DFT results

Mg3FeAl8Si10O36 (space group C2) by r2SCAN+U → electron density-of-states effective mass 7.8 m0, conduction band effective density of states N_c at room temperature 5.4e+20 per cm³, energy offset of the next same-spin conduction band 0.14 eV, energy distance to the bottom of the conduction band of opposite spin 0.28 eV, hole DOS mass m_dh 13 m0, VB effective density of states at room temperature 1.2e+21 per cm³
La2NiRh (space group Fm-3m) by r²SCAN → free-carrier plasma energy without interband screening 4.96 eV, lowest-energy plasmon 11.07 eV, α_s (opaque sample) 43 %, light transmittance τ_v of a 10 nm layer 22 %, average interband contribution to Im(ε) in the 800–2500 nm range 23
Nb2W5Mo5 (space group C2/m) by r²SCAN → elastic modulus c46 -0.2 GPa
Rb2Ni2TeO6 (space group C2/m) by r2SCAN+U → energy above hull (E_hull) 0.0 meV atom⁻¹, ρ_calc 5.34 g cm⁻³, formation energy per atom including spin-orbit coupling -1.470 eV atom⁻¹
Pt3Ag4 (space group C2/m) by r²SCAN → mean net atomic charge of Pt from Bader analysis -0.24 e, mean net atomic charge of Ag from Bader analysis 0.18 e
CsNiCl3 (space group P63/mmc) by r2SCAN+U+rVV10 → rigidity modulus 12.4 GPa, modulus of elasticity in tension 31.3 GPa, transverse contraction ratio 0.27, ρ_calc 3.82 g cm⁻³, bulk modulus 22.2 GPa, universal elastic anisotropy (A_U) 0.98; vs observed: bulk modulus = 22 GPa (295 K, from ultrasonic elastic constants)
TiCoRuGa (space group F-43m) by r²SCAN → optical absorption per unit volume of a small spherical particle in water between 400 and 700 nm 7.4 μm²/μm³, optical absorption per unit volume of a small spherical particle in water between 700 and 1350 nm 2.4 μm²/μm³
Cu2NiSiO5 (space group C2/m) by HSE06 → highest Ni on-site moment magnitude within atom-centered spheres 1.72 Bohr magnetons, highest Cu on-site moment magnitude within atom-centered spheres 0.74 Bohr magnetons, highest O on-site moment magnitude within atom-centered spheres 0.13 Bohr magnetons